First-principles data

At the r²SCAN+U level, CsNiCr2O8 in P-1 shows a conduction-band density-of-states effective mass of 9.5 mₑ, an effective conduction band density of states (300 K) of 7.3e+20 cm^-3, a CB1–CB2 separation within the CBM spin channel of 1.97 eV, a ΔE from CBM to opposite-spin CBM of 1.40 eV, an effective mass of holes of 3.7 mₑ and a hole DOS effective mass of 3.4 mₑ.
According to r2SCAN meta-GGA, Li2PaF7 in C2/c has a volume per atom of 11.8 Å³/atom.
According to r2SCAN meta-GGA, Cu2Al in Cmcm has an interband imaginary permittivity ε″ at 3 eV of 17 and an interband imaginary permittivity ε″ at 5 eV of 6.0.
According to r2SCAN meta-GGA, YMn4Fe8 in I4/mmm has a net magnetic moment μ of 0.00 μ_B/atom.
According to r2SCAN meta-GGA, Ba8IrPt2 in C2/m has a g(EF) of 0.66 per eV per atom.
According to r²SCAN+rVV10, K2TeS4 in C2/m has a principal EFG component Vzz at the K site of -0.97 ×10²¹ V/m², a K-site field-gradient asymmetry parameter of 0.61, a K quadrupolar coupling magnitude of 1.42 MHz, a highest NQR transition frequency for K of 0.751 MHz, a principal EFG component Vzz at the Te site of -110 ×10²¹ V/m² and a Te-site field-gradient asymmetry parameter of 0.05.
At the r2SCAN meta-GGA level, MnAu4Al in C2/m shows a N(EF) with SOC of 0.25 per eV per atom.
At the r2SCAN meta-GGA level, YMg11Au in C2/m shows a plasma frequency ωp of 4.33 eV, an rms band velocity at the Fermi level of 6.54 ×10⁵ m/s, a product of resistivity and mean free path of 18.5 ×10⁻¹⁶ Ω m², a smallest principal plasma frequency of 3.99 eV, a Drude plasma energy (maximum over directions) of 4.92 eV and an electrical resistivity times electron mean free path (ρ·λ) for transport along the best axis of 15.0 ×10⁻¹⁶ Ω m².
At the r2SCAN meta-GGA level, CrSi4P4 in P1 shows a μ_0M_s of 0.15 T and a spin polarisation at the Fermi level of -100 %.
At the r2SCAN meta-GGA level, CePm2PN5 in I4/mcm shows a minimum phosphorus–nitrogen bond distance d_min of 1.64 angstrom, a minimum promethium–nitrogen bond distance d_min of 2.42 angstrom and a minimum cerium–nitrogen bond distance d_min of 2.66 angstrom.
According to r2SCAN meta-GGA, pyrostilpnite Ag3SbS3 has a volume per atom of 22.2 Å³/atom. Experiment gives it a volume of 21.49 Å³/atom (diffraction).
At the r²SCAN+U level, fresnoite-type Cs2V3O8 shows an occupation n_5p per Cs atom of 6.0, an occupied Cs 5p band centre relative to the VBM of -7.67 eV, an occupation n_3d per V atom of 3.0, an occupied V 3d band centre relative to the VBM of -4.48 eV, an occupation n_2p per O atom of 4.8 and an occupied O 2p band centre relative to the VBM of -3.79 eV.